## Sc4Se3Te3 in Pm
PBE+D3(BJ) results
atomic volume: 23 Å³/atom

## ordered ZrAs1.25P0.75 in Pm, monoclinic
PBE results
remark: doubtful: it includes the strain energy of another functional's geometry
formation energy: -0.9 eV atom⁻¹

## SnWO4 in P4/mmm, tetragonal, -2.4% (110) biaxial strain
PBE results
mean density of states in a window of roughly ±0.2 eV centred on EF: 0.638 states/eV per atom
mean biaxial stress (tension positive): -13.72 GPa

## GePbC2 in P-6m2
LDA results
incompressibility: 73 GPa

## TiHfN in Cmmm, orthorhombic, uniaxial strain ε = +1.2% along [010]
MACE-MPA-0 (machine-learned potential) results
strain energy: 1.620 meV/atom
σ_uniaxial (tensile > 0): 3.063 GPa

## VWO5 in I4mm
r2SCAN results
mean density of states in a window of roughly ±0.2 eV centred on EF: 0.321 states/eV per atom

## Ce2BeAs2Te in P-6m2, hexagonal, P = 1.5 GPa
RPBE+D3 results
maximum atom-resolved spin moment: 0.902 μ_B

## NiO in P4/nmm, tetragonal
r2SCAN results
mean density of states in a window of roughly ±0.4 eV centred on EF: 0.654 states/eV per atom

## SnCuO2, two-dimensional structure, in-plane εxx = εyy = +0.75%
r2SCAN results
mean in-plane 2D stress (positive = tensile): 0.868 N/m

## ReMoSe4, two-dimensional structure, in-plane εxx = εyy = +0.5%
r2SCAN results
E_vac − EF: 4.4 eV

## ordered W0.5Mo0.5S2 in P-6m2, hexagonal
rSCAN results
computed band gap Eg: 1.0 eV
experimental value: W0.5Mo0.5S2 (alloy, P63/mmc): band gap = 1.4 eV (photoluminescence at ambient conditions)

## AgLi3Cl3Br in I4mm, tetragonal, +2% uniaxial deformation along [110], cell otherwise fixed
HSE06@PBE results
computed band gap Eg: 3.7 eV

## ordered Mo5Ge1.5Si1.5 in Fmm2, orthorhombic
PET-OMat-S (machine-learned potential) results
remark: without LO-TO splitting
maximum zone-center phonon frequency (no LO-TO splitting): 412 cm^-1

## cubic Hf3N4 in I-43d, cubic
PBEsol results
atomic volume: 11 Å³/atom
experimental value: volume = 10.75 Å³/atom (diffraction)

## NaAuTe in P63/mmc, +0.5% uniaxial strain along [0001]
PBE results
strain energy: 0.006 meV/atom
σ_uniaxial (tensile > 0): 0.117 GPa

## GaIn4BSb6 in Cm, monoclinic
LDA results
atomic volume: 30 Å³/atom

## Al3Co3Ti2 in P-4m2, tetragonal, -1.5% (001) biaxial strain
PBE results
atomic volume: 13 Å³/atom

## ordered Cs0.5Na0.5Cl in R-3m, rhombohedral
PBE results
incompressibility: 16 GPa

## ordered Ga0.2Al0.8As in R3m, rhombohedral
LDA results
remark: doubtful: it includes the strain energy of another functional's geometry
formation energy: -0.5 eV atom⁻¹

## Nb2CAs MAX phase in P63/mmc, hexagonal, -0.75% (0001) biaxial strain
r2SCAN results
unit-cell edge length a: 3.319 angstrom
cell length c: 11.95 angstrom
D_calc: 7.948 g/cm3
mean nearest-neighbour distance: 2.335 angstrom
shortest As–X distance (X in the first shell): 2.670 angstrom
maximum first-shell bond length around arsenic: 2.670 angstrom
experimental value: unstrained Nb2CAs (MAX phase, P63/mmc): a = 3.31, c = 11.9 Å; unstrained Nb2CAs (P63/mmc): density = 8.05 g/cm³

## ordered GaP0.875Sb0.125 in Cm, monoclinic
PET-OMat-S (machine-learned potential) results
incompressibility: 69 GPa

## GaInAsSb in Pm, monoclinic, [100]–[010] shear strain: +3%
PBE+D3 results
computed band gap Eg: 0.0 eV

## Ag, uniaxial strain ε = +1.5% along [110]
PBEsol results
mean density of states in a window of roughly ±0.2 eV centred on EF: 0.264 states/eV per atom
average Fermi velocity: 14.14 10⁵ m/s
σ_uniaxial (tensile > 0): 0.290 GPa

## TiIn2MgO6 in P4/mmm, tetragonal
MACE-MPA-0 (machine-learned potential) results
formation energy: -1.8 eV atom⁻¹

## wurtzite CdSe in P63mc, +0.8% biaxial strain in the (0001) plane
PBEsol results
strain energy: 0.736 meV/atom
mean biaxial stress (tension positive): 0.655 GPa

## Co2WHfSi2 in Pmc21, orthorhombic
PBE results
atomic volume: 13 Å³/atom

## Al2CoZr6 in P-62m, hexagonal, uniaxial strain ε = +1.5% along [11-20]
EAM (force field) results
remark: doubtful: it relaxed to a cell whose proportions differ from the given one's by over 8%
atomic volume: 21 Å³/atom

## ZnPb2S2Se in I-4m2, tetragonal, same cell size and shape as Cd2ZnS2Se
MS2 results
mean density of states in a window of roughly ±0.2 eV centred on EF: 0.144 states/eV per atom

## In6Ga2Te7S in Amm2, at 1 GPa
r2SCAN results
unit-cell edge length a: 6.871 angstrom
b-axis length: 11.83 angstrom
cell length c: 11.86 angstrom
D_calc: 6.043 g/cm3
mean nearest-neighbour distance: 2.823 angstrom
shortest In–X distance (X in the first shell): 2.495 angstrom

## ordered NiGe0.5Si0.5 in Pmc21, orthorhombic, -3% (001) biaxial strain
PET-MAD-S 1.6 (machine-learned potential) results
strain energy: 12.56 meV/atom
mean biaxial stress (tension positive): -5.442 GPa

## Ag3Au3Sn2 in R3m
PBEsol results
mean density of states in a window of roughly ±0.2 eV centred on EF: 0.272 states/eV per atom

## Co3Fe13 in P4/mmm, tetragonal
SevenNet-0 (machine-learned potential) results
atomic volume: 12 Å³/atom